First-principles data

Q: What does PBE give for KSbP2 (Fd-3m)?
A: The V/N is 47.2 Å³/atom.

Q: What does PBE give for Ta3Ge2Si4 (C2) (-1% uniaxial strain along [100])?
A: The V/N is 15.1 Å³/atom.

Q: What does optB86b-vdW give for SnPb2CGe2 (P3m1)?
A: The V/N is 25.4 Å³/atom.

Q: What does MACE-MPA-0 (machine-learned potential) give for Cu2InAlO4 (C2/m)?
A: The V/N is 12.3 Å³/atom.

Task: estimate the PET-OMat-S (machine-learned potential) result for Nb2WCrN4 (Amm2).
Answer: V/N 10.3 Å³/atom

In the lab, unstrained InGaO3 (P63/mmc) shows a volume of 11.42 Å³/atom (diffraction).
Q: What does MACE-MPA-0 (machine-learned potential) give for InGaO3 (Cm) (+3% biaxial strain in the (100) plane)?
A: The V/N is 12.7 Å³/atom.

Q: What does LDA give for 1T-HfSe2 (P-3m1)?
A: The V/N is 23.3 Å³/atom.

Measurements on CuO (C2/c) find a volume of 9.85 Å³/atom (diffraction).
Task: estimate the PBE result for CuO (P42/mmc).
Answer: V/N 11.2 Å³/atom

Measurements on AlCu (C2/m) find a volume of 14.03 Å³/atom (diffraction).
Q: What does MACE-MPA-0 (machine-learned potential) give for AlCu (R-3m)?
A: The V/N is 13.7 Å³/atom.

Task: estimate the PET-OMat-S (machine-learned potential) result for AgCo (P-6m2).
Answer: V/N 14.6 Å³/atom

Task: estimate the PBE result for SnSiO4 (Cmmm).
Answer: V/N 10.2 Å³/atom

Task: estimate the PBEsol result for TiTaCo2Si2 (Pmn21) (+1.5% uniaxial strain along [001]).
Answer: V/N 12.9 Å³/atom

Q: What does PET-OMAD-S (machine-learned potential) give for W3VGeSi7 (I4mm)?
A: The V/N is 13.4 Å³/atom.

Experiment gives PtBi2 (Pa-3) a volume of 25.08 Å³/atom (diffraction).
Task: estimate the PBE result for trigonal PtBi2 (P31m).
Answer: V/N 27.1 Å³/atom

Task: estimate the PET-OMat-S (machine-learned potential) result for Pd4GeSi3 (Pm).
Answer: V/N 15.5 Å³/atom

When Sb2Te3 (R-3m) is measured, the volume is 31.24 Å³/atom (diffraction).
Q: What does PBE+D3(BJ) give for Sb2Te3 (R-3m)?
A: The V/N is 31.4 Å³/atom.